rhombohedral BS by r2SCAN+rVV10 → direction-averaged coefficient of linear thermal expansion (CLTE) at room temperature 6.1 ppm/°C, average linear thermal expansion coefficient between 300 and 1000 K 7.7 ppm/°C, coefficient of thermal expansion at room temperature in the full quasiharmonic approximation 6.3 ppm/°C, Gruneisen constant at room temperature 0.30, rate of pressure rise with temperature at constant volume at room temperature 0.57 MPa/K, ZPE-induced relative change in equilibrium volume 0.77 % of volume
Au2YSi2 (space group I4/mmm) by r2SCAN → direction-averaged coefficient of linear thermal expansion (CLTE) at room temperature 14.5 ppm/°C, coefficient of thermal expansion at room temperature in the full quasiharmonic approximation 16.1 ppm/°C, thermal expansivity due to electrons 0.1 ppm/°C, Gruneisen constant at room temperature 2.54, rate of pressure rise with temperature at constant volume at room temperature 5.3 MPa/K, ZPE-induced relative change in equilibrium volume 0.47 % of volume
AlNb2C MAX phase (space group P63/mmc) by r2SCAN → direction-averaged coefficient of linear thermal expansion (CLTE) at room temperature 6.4 ppm/°C, average linear thermal expansion coefficient between 300 and 1000 K 7.4 ppm/°C, coefficient of thermal expansion at room temperature in the full quasiharmonic approximation 6.5 ppm/°C, thermal expansivity due to electrons 0.1 ppm/°C, Gruneisen constant at room temperature 1.48, rate of pressure rise with temperature at constant volume at room temperature 3.4 MPa/K [lab value: linear thermal expansion coefficient 8.1 10⁻⁶/K (polycrystal, 303 to 1323 K)]
AlAgTe2 (space group I-42d) by r2SCAN+rVV10 → direction-averaged coefficient of linear thermal expansion (CLTE) at room temperature 6.6 ppm/°C, average linear thermal expansion coefficient between 300 and 1000 K 7.1 ppm/°C, coefficient of thermal expansion at room temperature in the full quasiharmonic approximation 7.0 ppm/°C, Gruneisen constant at room temperature 0.76, rate of pressure rise with temperature at constant volume at room temperature 0.98 MPa/K, ZPE-induced relative change in equilibrium volume 0.37 % of volume
WC-type NbN by r2SCAN → direction-averaged coefficient of linear thermal expansion (CLTE) at room temperature 4.4 ppm/°C, average linear thermal expansion coefficient between 300 and 1000 K 5.5 ppm/°C, coefficient of thermal expansion at room temperature in the full quasiharmonic approximation 4.5 ppm/°C, Gruneisen constant at room temperature 1.54, rate of pressure rise with temperature at constant volume at room temperature 4.3 MPa/K, ZPE-induced relative change in equilibrium volume 0.55 % of volume [lab value: NbN (cubic, Fm-3m): linear thermal expansion coefficient 10.1 10⁻⁶/K (293 to 1273 K)]
SrRu2P2 (space group I4/mmm) by r2SCAN → direction-averaged coefficient of linear thermal expansion (CLTE) at room temperature 9.5 ppm/°C, coefficient of thermal expansion at room temperature in the full quasiharmonic approximation 9.9 ppm/°C, thermal expansivity due to electrons 0.1 ppm/°C, Gruneisen constant at room temperature 1.16, rate of pressure rise with temperature at constant volume at room temperature 2.3 MPa/K, ZPE-induced relative change in equilibrium volume 0.39 % of volume
LaYO4 (space group Cm) by r2SCAN → direction-averaged coefficient of linear thermal expansion (CLTE) at room temperature 9.4 ppm/°C, average linear thermal expansion coefficient between 300 and 1000 K 10.5 ppm/°C, coefficient of thermal expansion at room temperature in the full quasiharmonic approximation 9.8 ppm/°C, Gruneisen constant at room temperature 1.62, rate of pressure rise with temperature at constant volume at room temperature 3.9 MPa/K, ZPE-induced relative change in equilibrium volume 0.67 % of volume
chalcopyrite-type ZnSiP2 by r2SCAN → direction-averaged coefficient of linear thermal expansion (CLTE) at room temperature 5.4 ppm/°C, average linear thermal expansion coefficient between 300 and 1000 K 6.4 ppm/°C, coefficient of thermal expansion at room temperature in the full quasiharmonic approximation 5.5 ppm/°C, Gruneisen constant at room temperature 0.82, rate of pressure rise with temperature at constant volume at room temperature 1.5 MPa/K, ZPE-induced relative change in equilibrium volume 0.53 % of volume [lab value: linear thermal expansion coefficient 4.4 10⁻⁶/K (chalcopyrite, polycrystal, 298 K)]
ordered Cd0.25Zn0.75Te (space group P-43m) by r2SCAN+rVV10 → direction-averaged coefficient of linear thermal expansion (CLTE) at room temperature 7.8 ppm/°C, average linear thermal expansion coefficient between 300 and 1000 K 8.1 ppm/°C, coefficient of thermal expansion at room temperature in the full quasiharmonic approximation 8.1 ppm/°C, Gruneisen constant at room temperature 0.85, rate of pressure rise with temperature at constant volume at room temperature 1.1 MPa/K, ZPE-induced relative change in equilibrium volume 0.33 % of volume
PtMgSi (space group Pnma) by r2SCAN → direction-averaged coefficient of linear thermal expansion (CLTE) at room temperature 13.7 ppm/°C, coefficient of thermal expansion at room temperature in the full quasiharmonic approximation 15.2 ppm/°C, thermal expansivity due to electrons 0.1 ppm/°C, Gruneisen constant at room temperature 2.18, rate of pressure rise with temperature at constant volume at room temperature 5.1 MPa/K, ZPE-induced relative change in equilibrium volume 0.60 % of volume
YAP (AlYO3) by r2SCAN → direction-averaged coefficient of linear thermal expansion (CLTE) at room temperature 6.9 ppm/°C, average linear thermal expansion coefficient between 300 and 1000 K 8.6 ppm/°C, coefficient of thermal expansion at room temperature in the full quasiharmonic approximation 7.1 ppm/°C, Gruneisen constant at room temperature 1.42, rate of pressure rise with temperature at constant volume at room temperature 4.2 MPa/K, ZPE-induced relative change in equilibrium volume 0.84 % of volume [lab value: linear thermal expansion coefficient 9 10⁻⁶/K (perovskite, single crystal)]
orthorhombic VCrO4 (space group Cmcm) by r2SCAN+U → direction-averaged coefficient of linear thermal expansion (CLTE) at room temperature 4.5 ppm/°C, average linear thermal expansion coefficient between 300 and 1000 K 5.9 ppm/°C, coefficient of thermal expansion at room temperature in the full quasiharmonic approximation 4.6 ppm/°C, Gruneisen constant at room temperature 0.55, rate of pressure rise with temperature at constant volume at room temperature 1.4 MPa/K, ZPE-induced relative change in equilibrium volume 0.67 % of volume
Li4TaNb3O12 (space group R3) by r2SCAN → direction-averaged coefficient of linear thermal expansion (CLTE) at room temperature 12.2 ppm/°C, average linear thermal expansion coefficient between 300 and 1000 K 14.2 ppm/°C, coefficient of thermal expansion at room temperature in the full quasiharmonic approximation 13.0 ppm/°C, Gruneisen constant at room temperature 1.41, rate of pressure rise with temperature at constant volume at room temperature 4.2 MPa/K, ZPE-induced relative change in equilibrium volume 1.07 % of volume
MAX-phase InZr2N by r2SCAN → direction-averaged coefficient of linear thermal expansion (CLTE) at room temperature 8.2 ppm/°C, average linear thermal expansion coefficient between 300 and 1000 K 9.0 ppm/°C, coefficient of thermal expansion at room temperature in the full quasiharmonic approximation 8.5 ppm/°C, thermal expansivity due to electrons 0.1 ppm/°C, Gruneisen constant at room temperature 1.63, rate of pressure rise with temperature at constant volume at room temperature 3.4 MPa/K
ordered Zr0.5Ti0.5N (space group R-3m) by r2SCAN → direction-averaged coefficient of linear thermal expansion (CLTE) at room temperature 7.4 ppm/°C, average linear thermal expansion coefficient between 300 and 1000 K 8.8 ppm/°C, coefficient of thermal expansion at room temperature in the full quasiharmonic approximation 7.7 ppm/°C, thermal expansivity due to electrons 0.1 ppm/°C, Gruneisen constant at room temperature 1.94, rate of pressure rise with temperature at constant volume at room temperature 5.8 MPa/K
Mg2Ge3O8 (space group C2/m) by r2SCAN → direction-averaged coefficient of linear thermal expansion (CLTE) at room temperature 6.4 ppm/°C, average linear thermal expansion coefficient between 300 and 1000 K 8.1 ppm/°C, coefficient of thermal expansion at room temperature in the full quasiharmonic approximation 6.5 ppm/°C, Gruneisen constant at room temperature 1.04, rate of pressure rise with temperature at constant volume at room temperature 2.9 MPa/K, ZPE-induced relative change in equilibrium volume 0.84 % of volume
2H-ScCuO2 (space group P63/mmc) by r2SCAN → direction-averaged coefficient of linear thermal expansion (CLTE) at room temperature 3.9 ppm/°C, average linear thermal expansion coefficient between 300 and 1000 K 5.3 ppm/°C, coefficient of thermal expansion at room temperature in the full quasiharmonic approximation 4.0 ppm/°C, Gruneisen constant at room temperature 0.64, rate of pressure rise with temperature at constant volume at room temperature 1.6 MPa/K, ZPE-induced relative change in equilibrium volume 0.67 % of volume
Ir2SrP2 (space group P3221) by r2SCAN → direction-averaged coefficient of linear thermal expansion (CLTE) at room temperature 6.9 ppm/°C, average linear thermal expansion coefficient between 300 and 1000 K 7.5 ppm/°C, coefficient of thermal expansion at room temperature in the full quasiharmonic approximation 7.2 ppm/°C, Gruneisen constant at room temperature 1.47, rate of pressure rise with temperature at constant volume at room temperature 2.9 MPa/K, ZPE-induced relative change in equilibrium volume 0.39 % of volume
Sn5Ir6B2 (space group P-62m) by r2SCAN → direction-averaged coefficient of linear thermal expansion (CLTE) at room temperature 8.7 ppm/°C, average linear thermal expansion coefficient between 300 and 1000 K 9.3 ppm/°C, coefficient of thermal expansion at room temperature in the full quasiharmonic approximation 9.3 ppm/°C, thermal expansivity due to electrons 0.1 ppm/°C, Gruneisen constant at room temperature 2.15, rate of pressure rise with temperature at constant volume at room temperature 4.9 MPa/K
NiAs-type TiSb by r2SCAN → direction-averaged coefficient of linear thermal expansion (CLTE) at room temperature 9.0 ppm/°C, average linear thermal expansion coefficient between 300 and 1000 K 9.6 ppm/°C, coefficient of thermal expansion at room temperature in the full quasiharmonic approximation 9.4 ppm/°C, thermal expansivity due to electrons 0.1 ppm/°C, Gruneisen constant at room temperature 1.36, rate of pressure rise with temperature at constant volume at room temperature 2.5 MPa/K
In2SbAs (space group P-4m2) by r2SCAN+rVV10 → direction-averaged coefficient of linear thermal expansion (CLTE) at room temperature 5.1 ppm/°C, average linear thermal expansion coefficient between 300 and 1000 K 5.5 ppm/°C, coefficient of thermal expansion at room temperature in the full quasiharmonic approximation 5.3 ppm/°C, Gruneisen constant at room temperature 0.63, rate of pressure rise with temperature at constant volume at room temperature 0.79 MPa/K, ZPE-induced relative change in equilibrium volume 0.27 % of volume
D019 Co3W by r2SCAN → direction-averaged coefficient of linear thermal expansion (CLTE) at room temperature 8.7 ppm/°C, average linear thermal expansion coefficient between 300 and 1000 K 9.3 ppm/°C, coefficient of thermal expansion at room temperature in the full quasiharmonic approximation 9.2 ppm/°C, Gruneisen constant at room temperature 1.91, rate of pressure rise with temperature at constant volume at room temperature 6.4 MPa/K, ZPE-induced relative change in equilibrium volume 0.44 % of volume
rock-salt TiN (space group Fm-3m) by r2SCAN → direction-averaged coefficient of linear thermal expansion (CLTE) at room temperature 7.0 ppm/°C, average linear thermal expansion coefficient between 300 and 1000 K 8.6 ppm/°C, coefficient of thermal expansion at room temperature in the full quasiharmonic approximation 7.2 ppm/°C, thermal expansivity due to electrons 0.1 ppm/°C, Gruneisen constant at room temperature 1.85, rate of pressure rise with temperature at constant volume at room temperature 6.0 MPa/K [lab value: linear thermal expansion coefficient 9.3 10⁻⁶/K (cubic)]
ordered ZnTe0.75Se0.25 (space group P-43m) by r2SCAN+rVV10 → direction-averaged coefficient of linear thermal expansion (CLTE) at room temperature 8.3 ppm/°C, average linear thermal expansion coefficient between 300 and 1000 K 8.7 ppm/°C, coefficient of thermal expansion at room temperature in the full quasiharmonic approximation 8.7 ppm/°C, Gruneisen constant at room temperature 0.92, rate of pressure rise with temperature at constant volume at room temperature 1.4 MPa/K, ZPE-induced relative change in equilibrium volume 0.37 % of volume
perovskite SnBaO3 by r2SCAN → direction-averaged coefficient of linear thermal expansion (CLTE) at room temperature 9.0 ppm/°C, average linear thermal expansion coefficient between 300 and 1000 K 10.3 ppm/°C, coefficient of thermal expansion at room temperature in the full quasiharmonic approximation 9.5 ppm/°C, Gruneisen constant at room temperature 1.72, rate of pressure rise with temperature at constant volume at room temperature 4.2 MPa/K, ZPE-induced relative change in equilibrium volume 0.69 % of volume [lab value: linear thermal expansion coefficient 9.3 10⁻⁶/K (cubic, ceramic, 300 to 1773 K, about 95% dense, dilatometry)]
chalcopyrite CuBS2 by r2SCAN → direction-averaged coefficient of linear thermal expansion (CLTE) at room temperature 8.6 ppm/°C, average linear thermal expansion coefficient between 300 and 1000 K 10.2 ppm/°C, coefficient of thermal expansion at room temperature in the full quasiharmonic approximation 8.9 ppm/°C, Gruneisen constant at room temperature 1.33, rate of pressure rise with temperature at constant volume at room temperature 3.1 MPa/K, ZPE-induced relative change in equilibrium volume 0.81 % of volume
corundum-type Ga2O3 by r2SCAN → direction-averaged coefficient of linear thermal expansion (CLTE) at room temperature 7.0 ppm/°C, average linear thermal expansion coefficient between 300 and 1000 K 8.6 ppm/°C, coefficient of thermal expansion at room temperature in the full quasiharmonic approximation 7.2 ppm/°C, Gruneisen constant at room temperature 1.51, rate of pressure rise with temperature at constant volume at room temperature 4.8 MPa/K, ZPE-induced relative change in equilibrium volume 0.78 % of volume [lab value: linear thermal expansion coefficient 11 10⁻⁶/K (α (corundum), powder, along c)]
Mg4Ir7As6 (space group Im-3m) by r2SCAN → direction-averaged coefficient of linear thermal expansion (CLTE) at room temperature 10.7 ppm/°C, average linear thermal expansion coefficient between 300 and 1000 K 11.3 ppm/°C, coefficient of thermal expansion at room temperature in the full quasiharmonic approximation 11.5 ppm/°C, thermal expansivity due to electrons 0.1 ppm/°C, Gruneisen constant at room temperature 2.19, rate of pressure rise with temperature at constant volume at room temperature 5.5 MPa/K
perovskite SrGeO3 by r2SCAN → direction-averaged coefficient of linear thermal expansion (CLTE) at room temperature 11.7 ppm/°C, average linear thermal expansion coefficient between 300 and 1000 K 13.5 ppm/°C, coefficient of thermal expansion at room temperature in the full quasiharmonic approximation 12.6 ppm/°C, Gruneisen constant at room temperature 2.17, rate of pressure rise with temperature at constant volume at room temperature 6.5 MPa/K, ZPE-induced relative change in equilibrium volume 0.97 % of volume
perovskite SrIrO3 (space group Pnma) by r2SCAN → direction-averaged coefficient of linear thermal expansion (CLTE) at room temperature 6.6 ppm/°C, coefficient of thermal expansion at room temperature in the full quasiharmonic approximation 6.9 ppm/°C, thermal expansivity due to electrons -0.1 ppm/°C, Gruneisen constant at room temperature 1.30, rate of pressure rise with temperature at constant volume at room temperature 3.7 MPa/K, ZPE-induced relative change in equilibrium volume 0.66 % of volume
Sr2BaO3 (space group P-3m1) by r2SCAN → direction-averaged coefficient of linear thermal expansion (CLTE) at room temperature 13.4 ppm/°C, average linear thermal expansion coefficient between 300 and 1000 K 14.2 ppm/°C, coefficient of thermal expansion at room temperature in the full quasiharmonic approximation 14.4 ppm/°C, Gruneisen constant at room temperature 1.66, rate of pressure rise with temperature at constant volume at room temperature 3.4 MPa/K, ZPE-induced relative change in equilibrium volume 0.60 % of volume
Sc2SeS2 (space group Immm) by r2SCAN → direction-averaged coefficient of linear thermal expansion (CLTE) at room temperature 9.6 ppm/°C, average linear thermal expansion coefficient between 300 and 1000 K 10.3 ppm/°C, coefficient of thermal expansion at room temperature in the full quasiharmonic approximation 10.0 ppm/°C, Gruneisen constant at room temperature 1.01, rate of pressure rise with temperature at constant volume at room temperature 1.7 MPa/K, ZPE-induced relative change in equilibrium volume 0.50 % of volume